Mo3S4Te4W [P-6m2, no. 187], +0.75% [11-20]/[1-100] shear strain | r2SCAN+D3(BJ) | strain energy Es 0.061 meV per atom | τ 0.274 GPa
LaMg5 [F-43m, no. 216] | r2SCAN meta-GGA | formation energy per atom -0.03 eV/atom
BaPb2O3 [C2/c], at 2 GPa | MS1 | atomic volume 21.0 Å^3/atom
β-caesium lead bromide | HSE06 hybrid DFT | calculated smallest direct gap 2.517 eV | harmonic mean of the directional hole effective masses 0.230 m0 [experiment: CsPbBr3 (Pnma): hole mass 0.26 m_e (angle-resolved photoelectron spectroscopy)]
Co3FeHf2 [P63/mmc, no. 194] | DFT-LDA (remark: doubtful) | formation energy per atom -0.45 eV/atom
CdScAlSe2Te2 [C2] | PET-MAD-S 1.6 (machine-learned potential) | G_Hill 12.64 GPa | E_VRH 32.93 GPa | ν (Hill average) 0.303 | vL (polycrystal) 3.141 km/s | transverse acoustic velocity vT in polycrystalline form 1.670 km/s | θD^el 176.3 K
Hf4Mo3 [R-3m, no. 166] | GGA-PBEsol | elastic stiffness constant C33 164.3 GPa | elastic stiffness constant C44 47.94 GPa | ν (Hill average) 0.399 | vL (polycrystal) 3.867 km/s | transverse acoustic velocity vT in polycrystalline form 1.585 km/s | θD^el 203.1 K
Ge2In2O5 [P-3m1, no. 164] | rev-vdW-DF2 | formation energy per atom -1.22 eV/atom
β-trilithium tantalate [C2/c, no. 15], ε_[100] = -2%, uniaxial | r2SCAN meta-GGA | strain energy Es 1.260 meV per atom | uniaxial stress (+ tensile, − compressive) -2.126 GPa
C2GaGeMo4 [P-6m2, no. 187] | MACE-MPA-0 (machine-learned potential) | atomic volume 13.1 Å^3/atom
gallium orthovanadate (GaVO4) [Cmcm, no. 63], ε_[100] = +0.75%, uniaxial | GGA-PBEsol | strain energy Es 0.360 meV per atom | uniaxial stress (+ tensile, − compressive) 1.459 GPa
ordered Zn0.5Hg0.5S [P21/m, no. 11] | DFT-LDA | atomic volume 21.2 Å^3/atom
Na2O3Pd [C2/m, no. 12] | GGA-PBEsol | atomic volume 11.1 Å^3/atom
MnPtSn [F-43m, no. 216], at the lattice parameters of UPtSn | GGA-PBEsol | elastic stiffness constant C12 19.80 GPa | elastic stiffness constant C44 25.73 GPa | largest single-site spin moment (m_max) 4.118 Bohr magnetons | ν (Hill average) 0.216 | vL (polycrystal) 2.699 km/s | transverse acoustic velocity vT in polycrystalline form 1.625 km/s [experiment: unstrained MnPtSn (cubic half-Heusler, F-43m): ordered moment 3.52 μB (for Mn, 2 K, powder neutron diffraction)]
Ti3MoSe6 [R-3] | r2SCAN meta-GGA | net spin moment 0.27 μ_B/atom
Ba2Bi2O5 [Ima2, no. 46], biaxially strained by -4.5% in the (001) plane | GGA-PBEsol | strain energy Es 35.62 meV per atom | average of the two in-plane principal stresses (tension taken as positive) -6.856 GPa
Cd5Zn2S6Se [R3m], -3% uniaxial strain along [0001] | r2SCAN meta-GGA | ⟨ε⊥⟩ 0.959 %
Al8CoPt3Ru4 [I4/mmm, no. 139] | r2SCAN-L (remark: doubtful: it includes the strain energy of another functional's geometry) | formation energy per atom -0.87 eV/atom
Ti2NbVO8 [P2/m] | r2SCAN-L | net spin moment 0.17 μ_B/atom
N2TeZr2 [P63/mmc, no. 194] | HSE06 hybrid DFT (remark: doubtful: it includes the strain energy of another functional's geometry) | formation energy per atom -1.62 eV/atom
CoFeNiPt [P2/m, no. 10], biaxially strained by +1% in the (100) plane | GGA-PBEsol | d_max from Co to its first coordination shell 2.660 Å | strain along the (100) plane normal -0.642 %
CsI2KO6 [Pm, no. 6], +1.5% (001) biaxial strain, out-of-plane dimension fixed | DD-RSH-CAM | calculated energy gap 6.02 eV
BiGaTe [Pnma, no. 62] | GGA-PBEsol | harmonic mean of the directional hole effective masses 0.320 m0
PtSnZr6 [Pm-3, no. 200] | r2SCAN meta-GGA | density of states within about 0.2 eV of the Fermi energy 0.954 states/eV per atom | G_Hill 49.98 GPa | E_VRH 131.6 GPa | elastic stiffness constant C11 219.1 GPa | elastic stiffness constant C12 69.46 GPa | elastic stiffness constant C44 37.94 GPa